Task: estimate the MACE-MPA-0 (machine-learned potential) result for PtZrSi2 [Pmn2_1].
Answer: atomic volume 15.7 A^3/atom

Task: estimate the r2SCAN meta-GGA result for a substitutional vanadium impurity at the rhenium site in ReTiSi [P31m] (1 of 9 replaced).
Answer: substitution energy E_sub 0.67 eV

Q: What does DFT (PBE) give for the (100) facet of NiCo4Rh2 [Imm2] (d_slab = 3.9 Å)?
A: The work function φ is 4.46 eV.

Task: estimate the PET-OMat-S+D3(BJ) (machine-learned potential) result for Cd2Y2Cs2TeSe5 [Amm2].
Answer: S-wave velocity of the polycrystalline material 1.274 km/s and Debye temperature Θ_D from the average sound velocity 133.7 K

As measured, BN (P-6m2) has an optical gap of 6.1 eV (film, 1 layer, 10 K, deep-UV reflectance and photoluminescence).
Task: estimate the HSE06@PBE result for a two-dimensional crystal of BN [P-6m2] (4 ML).
Answer: calculated band gap 5.68 eV

Task: estimate the PET-MAD-S 1.6 (machine-learned potential) result for a neutral bismuth antisite on the sodium site in BiNaH6 [R-3] (in-plane strain: -1.5% biaxial, plane: (0001), cell size: 32 atoms, μ_i = μ_i(pure element)).
Answer: ΔE_f 0.99 eV

Experiment gives TaS2 (P63/mmc) a formation enthalpy of -354 kJ/mol (powder, Kubaschewski's thermochemical tables).
Task: estimate the AM05 result for 2H-TaS2 (remark: doubtful: it includes the strain energy of another functional's geometry).
Answer: ΔH_f -1.03 eV/atom

Q: What does rigid-ion Morse (force field) give for the (100) surface of Mg3ZnO4 [I4/mmm] (4.3 Å film)?
A: The specific surface energy is 1.07 J m-2.

Q: What does DFT (PBEsol) give for 4H-GeC (at a (0001) biaxial strain of -2%)?
A: The calculated maximum gap around the Fermi energy is 1.889 eV and the calculated occupied-unoccupied gap is 1.889 eV.

Q: What does DFT-LDA give for the (11-20) surface of Hg4ZnS5 [R3m] (8.3 Å film) (remark: doubtful: it includes the strain energy of another functional's geometry)?
A: The specific surface energy is 0.34 J m-2.

Q: What does DFT (PBE) give for a neutral titanium-site vacancy in Nb2TaTiN4 [P3m1] (in-plane strain: +1.5% biaxial, plane: (0001), cell size: 32 atoms, μ_i = μ_i(pure element)) (remark: doubtful: it includes the strain energy of another functional's geometry)?
A: The ΔE_f is 2.76 eV.

Task: estimate the DFT (PBEsol) result for a neutral As-on-P antisite (site 2 of 2) in Ga2PAs [P2] (32-atom cell, from the pure elements).
Answer: ΔE_f 0.19 eV